DFT results

formula & case & method & calculated direct band gap [eV] & experimental value \\
\hline
alpha-aluminum hydride & under 15 GPa & PBE0 & 5.752 & AlH3 (R-3c) at ambient pressure: optical gap = 3.72 eV (powder, UV-vis diffuse reflectance absorption edge) \\
B1 strontium telluride & - & GW (G0W0@LDA) & 3.578 & smallest direct gap = 3.6 eV (optical spectroscopy) \\